Calculated properties

| Compound | Space group | Case | Method | Remark | Result | expt. |
|---|---|---|---|---|---|---|
| C₆CrTa₃Ti₂ | C2/m, monoclinic | neutral point defect Vac_{Ta} (site 1 of 2), 24-atom host supercell | PBEsol | - | DOS near E_F (about ±0.4 eV) 0.365 states/eV per atom; spin polarization ratio near the Fermi energy 12.04 %; total magnetic moment per cell 1.443 μ_B; max. atomic spin moment m_s 0.862 μ_B | - |
| AgPd₂Sc₂ | P4/mbm, tetragonal | (100) face, slab thickness = 3.7 Å | SOGGA | doubtful: it includes the strain energy of another functional's geometry | E_surf 1.65 J/m2 | - |
| Ir7Ga | Fm-3m | - | PBEsol | - | DOS near E_F (about ±0.4 eV) 0.847 states/eV per atom | - |
| Ta₂W₅ | R3̄m, rhombohedral | point defect Hf_{W} (next to 4 Ta and 4 W), 1 of 20 replaced | PBEsol | - | substitutional energy 0.62 eV | - |
| Co4NiAl5 | P4/mmm | (110) surface, 8.0 Å film | HSEsol | doubtful: it includes the strain energy of another functional's geometry | E_surf 2.48 J/m2 | - |
| O₂SrZn | Cmcm, orthorhombic | - | PBEsol | - | average high-frequency dielectric constant 4.301; n_avg (long-wavelength limit, mean over directions) 2.074 | - |
| InS₆Sb₃ | Cmc2₁, orthorhombic | - | DD-r2SCANH+SOC | - | calculated largest energy gap near the Fermi level 1.927 eV; calculated energy gap between occupied and unoccupied states 1.927 eV | - |
| Ca3Pt2In3 | P-62m | (10-10) surface, 19.1 Å film | vdW-DF-cx | - | workfunction 3.02 eV | - |
| B₆Rh₈Sr₃ | Fmmm, orthorhombic | neutral point defect Vac_{Rh} (site 2 of 3), relative to the pure elements, supercell of 34 atoms | HSE06 | doubtful: it includes the strain energy of another functional's geometry | ΔE_f 3.15 eV | - |
| Sc2Ir3Ga | P-3m1 | (10-10) surface, 7.6 Å film | r2SCAN | - | avg. NN distance r_NN 2.585 Å; vertical distance between the film's topmost and bottommost nuclei 6.691 Å; smallest interatomic separation 2.481 Å | - |
| BPd₂ | Pnnm, orthorhombic | - | MACE-MPA-0 (machine-learned potential) | - | cell volume per atom 13.1 A^3/atom | volume = 12.47 Å³/atom (diffraction) |
| β-zinc diphosphide | - | B on the Zn site (site 1 of 2), 1 in 8 | PBEsol | doubtful: the k-mesh, or the interpolation on it, may be too coarse | calculated largest energy gap near the Fermi level 0.268 eV | undoped ZnP2 (beta, monoclinic, P21/c): band gap = 1.6 eV (exciton optical spectroscopy) |
| ZrW2MoN2 | P4mm | (110) surface, 6.4 Å film | HSE06 | - | DOS near E_F (about ±0.2 eV) 0.490 states/eV per atom | - |
| Nb3MoAl4 | I4mm | - | r2SCAN | - | calculated electronic band gap 0.00 eV | - |
| Co₃GaSc₂ | P6₃/mmc, hexagonal | - | LDA | - | DOS near E_F (about ±0.4 eV) 1.181 states/eV per atom; spin polarization ratio near the Fermi energy -38.29 %; max. atomic spin moment m_s 0.782 μ_B | - |
| MgCoZn11 | P-1 | - | HSE06 | - | DOS near E_F (about ±0.4 eV) 0.264 states/eV per atom | - |
| Ni₄W | I4/m, tetragonal | - | PBEsol+DMFT | - | largest screened d-shell local moment in the paramagnetic phase 0.094 μ_B; largest unscreened (instantaneous) d-shell local moment 1.043 μ_B; quasiparticle mass renormalisation 1.377 | - |
| Ta6Ru7 | R-3m | - | r2SCAN | - | DOS near E_F (about ±0.4 eV) 1.099 states/eV per atom | - |
| Br₃I₃IrLi₂ | P1, triclinic | - | r2SCAN+D3(BJ) | - | cell volume per atom 28.0 A^3/atom | - |
| AgIn₂SbTe₂ | Cmc2₁, orthorhombic | - | MS1 | doubtful: it includes the strain energy of another functional's geometry | formation enthalpy -0.17 eV per atom | - |
| AsP₂Sb₃ | Cm, monoclinic | - | LDA | doubtful: it includes the strain energy of another functional's geometry | mixing energy relative to AsP₅ and AsSb₅ in the Cm structure 31.75 meV per atom | - |
| O₈SrTi₄ | R3̄m, rhombohedral | point defect La_{Sr}, 1 of 4 replaced | r2SCAN+SOC | - | DOS near E_F (about ±0.4 eV) 0.553 states/eV per atom | - |
| MnRh₃Zn₄ | P4/mmm, tetragonal | neutral point defect Mn_{Zn} (next to 8 Rh and 6 Zn), 32-atom host supercell | PBEsol+DMFT | - | largest screened d-shell local moment in the paramagnetic phase 3.772 μ_B; largest unscreened (instantaneous) d-shell local moment 3.903 μ_B | - |
| Ga₂Hf₅N₃ | R3̄m, rhombohedral | neutral point defect Ga_{N} (site 1 of 2), relative to the pure elements, supercell of 40 atoms | BEEF-vdW | doubtful: it includes the strain energy of another functional's geometry | ΔE_f 6.70 eV | - |
| Al₆CoNi₂Ru₃ | Amm2, orthorhombic | neutral point defect Co_{Al} (next to 6 Al, 4 Ni and 4 Ru), relative to the pure elements, supercell of 24 atoms | PBEsol | - | ΔE_f 1.98 eV | - |
| AgAlCd₂O₄ | I4̄2m, tetragonal | (100) face, slab thickness = 5.1 Å | HSE12s | doubtful: this k-mesh is coarse for a metal | conduction band minimum below the vacuum level 4.98 eV | - |
| Ag₃CuHf₂P₄ | Cm, monoclinic | - | HSE06 | doubtful: it includes the strain energy of another functional's geometry | mixing energy relative to Cu₂HfP₂ and Ag₂HfP₂ in the P3̄m1 structure 12.48 meV per atom | - |
| Sc6Sb3AsSe2 | C2/m | - | PBEsol | - | wavenumber of the lowest-lying optical phonon at the Brillouin zone centre (negative if imaginary) 77.07 cm-1 | - |
| W3VS4Te4 | P3m1 | Se substituting for Te (site 2 of 4), 1 in 16 | r2SCAN+rVV10 | - | DOS near E_F (about ±0.4 eV) 0.147 states/eV per atom; spin polarization ratio near the Fermi energy -29.46 %; total magnetic moment per cell 3.824 μ_B; max. atomic spin moment m_s 0.991 μ_B | - |
| BiNSc₃ | R3̄m, rhombohedral | - | optB88-vdW | - | calculated electronic band gap 0.00 eV | - |
| AgAsO₂ | C2, monoclinic | - | r2SCAN | doubtful: two programs disagree under PBEsol | longitudinal sound speed in the polycrystalline material 3.669 km/s | - |
| Sr2NiCu | R3m | - | HSE06 | - | DOS near E_F (about ±0.4 eV) 0.522 states/eV per atom | - |